Simulation summary

| Formula | Symmetry | Functional | Volume [Å³/atom] | measured |
|---|---|---|---|---|
| ordered Sn0.5Si0.5O2 | P2 | MACE-MPA-0 (machine-learned potential) | 15.9 | - |
| Sn2GeS3Se3 | P31m | PBE+D3(BJ) | 23.1 | - |
| SrSnO3 | Imma | PBE | 13.7 | SrSnO3 (Pnma): volume = 13.07 Å³/atom (diffraction) |
| pyrite PdSe2 | - | PET-OMat-S (machine-learned potential) | 20.7 | PdSe2 (Pbca): volume = 21.20 Å³/atom (diffraction) |